Computed values

When Ca3AsCl3 (Pm-3m) is calculated with r²SCAN, the lattice constant a is 5.750 Å. As measured, it has a = 5.76 Å.

When ordered Cs<sub>0.5</sub>Rb<sub>0.5</sub>Cl<sub>0.5</sub>I<sub>0.5</sub>(11-20) (R3m, No. 160) (film 5.1 angstroms in thickness) is calculated with GGA-PBEsol (remark: doubtful: it includes the strain energy of another functional's geometry), the surface energy is 0.14 J/m².

When the (11-20) surface of CuInO2 (P3m1) (3.4 Å film) is calculated with GGA-PBEsol, the electron affinity is 4.28 eV.

We ran PW91 on Al on a lattice site in hcp osmium (1-in-36 replacement) (remark: doubtful) and found that its density of states within about 0.4 eV of the Fermi level is 0.615 states/eV per atom.

We ran GGA-PBEsol on the (11-20) surface of MoRu (P-6m2) (8.2 Å film) and found that its work function is 4.25 eV.

When a neutral Si vacancy (site 1 of 2) in Pd2Si (P31m) (27-atom cell) is calculated with LDA, the density of states within about 0.4 eV of the Fermi level is 0.339 states/eV per atom.

We ran rev-vdW-DF2 on an ultrathin sheet of orthorhombic thallium iodide (1L) and found that its mean distance to the nearest neighbour is 3.299 Å, its height between the outermost atoms is 3.480 Å and its lattice constant a is 4.927 Å.

We ran HSE06@PBE on an ultrathin sheet of ordered In<sub>0.5</sub>Ga<sub>0.5</sub>Se<sub>0.5</sub>Te<sub>0.5</sub> (R3m, No. 160) (1L) (remark: doubtful) and found that its electron affinity is 4.16 eV.

When a neutral H interstitial defect in ordered Ga<sub>0.5</sub>Al<sub>0.5</sub>P<sub>0.25</sub>Sb<sub>0.75</sub> (P-4m2, No. 115) (periodic cell with 32 atoms) is calculated with GGA-PBE, the calculated widest gap near the Fermi level is 0.395 eV and the calculated gap between filled and empty levels is 0.000 eV.

We ran GGA-PBE on Hf1 Mo1 Si1(010) (Pnma, No. 62) (film 3.5 angstroms in thickness) and found that its density of states within about 0.2 eV of the Fermi level is 0.733 states/eV per atom.

When V1 W2(001) (Fmmm, No. 69) (film 19.5 angstroms in thickness) is calculated with GGA-PBEsol, the mean distance to the nearest neighbour is 2.601 Å, the distance between the film's outermost nuclei is 17.09 Å and the shortest distance between two atoms is 2.559 Å.

We ran GGA-PBEsol on CsK (P4/mmm) and found that its density of states within about 0.2 eV of the Fermi level is 0.943 states/eV per atom and its mean Fermi velocity is 4.914 10⁵ m/s.

When Ag1 Ti2 (I4/mmm, No. 139) is calculated with r²SCAN, the volume is 17.1 Å³ per atom.

We ran GGA-PBEsol on rocksalt zinc oxide (Fm-3m, No. 225) and found that its lattice constant a is 4.265 Å, its density is 6.966 g/cm³, its mean distance to the nearest neighbour is 2.133 Å and its shortest distance between two atoms is 2.133 Å. In experiments on it, a = 4.275 Å (rocksalt, high-pressure phase, X-ray diffraction) and the density is 6.91 g/cm³ (rock salt).

When Se on the Cl site in cesium hexachlororhenate (Fm-3m, No. 225) (1-in-24 replacement) is calculated with rSCAN, the calculated gap between filled and empty levels is 0.000 eV.

We ran AM05 on the (11-20) surface of Zn5SSe2Te2 (R3m) (4.1 Å film) and found that its electron affinity is 2.50 eV.

We ran r²SCAN on D022 vanadium trialuminide(100) (I4/mmm, No. 139) (film 7.5 angstroms in thickness) and found that its density of states within about 0.2 eV of the Fermi level is 0.491 states/eV per atom, its spin polarisation near the Fermi level is -25.98 % and its largest spin moment on one atom is 1.704 μB.

We ran GGA-PBE on a sheet of ZrSe2 and found that its lattice constant a is 3.797 Å, its mean distance to the nearest neighbour is 2.704 Å, its height between the outermost atoms is 3.167 Å and its mean distance from Zr to its 6 nearest neighbours is 2.704 Å.

When As on the Si site (site 2 of 4) in Pt1 Si4 Ti1 Zr2 (Pm, No. 6) ((001) biaxial strain ε<sub>∥</sub> = -2% (ordered-cell indexing), 25% As) is calculated with GGA-PBEsol (remark: doubtful: the average over energy may be far from the value at the Fermi level itself, and can even change the other way), the density of states within about 0.4 eV of the Fermi level is 0.519 states/eV per atom.

When Al1 As6 Ga6 Sb1 (P1, No. 1) is calculated with RPBE, the calculated widest gap near the Fermi level is 0.584 eV and the calculated gap between filled and empty levels is 0.584 eV.

When As2 Ni1 Te2 Zn1(110) (Pmn2<sub>1</sub>, No. 31) (film 8.2 angstroms in thickness) is calculated with r2SCAN+rVV10 (remark: doubtful: it includes the strain energy of another functional's geometry), the surface energy is 0.52 J/m².

We ran GGA-PBEsol on Mg3CuAg4 (C222) and found that its volume is 16.6 Å³ per atom.

We ran LDA on an ultrathin sheet of 4H-tin disulfide (3-layer) and found that its cleavage energy is 0.17 J/m².

When the (111) surface of VPt3 (Pm-3m) (11.3 Å film) is calculated with PET-OMat-S (machine-learned potential), the surface energy is 1.57 J/m².